DFT results

Formula	Space group	Theory	Mean atomic volume [Å3/atom]	experiment
B2 AuZn	Pm-3m	PBE	16.2	volume 15.48 Å³/atom (diffraction)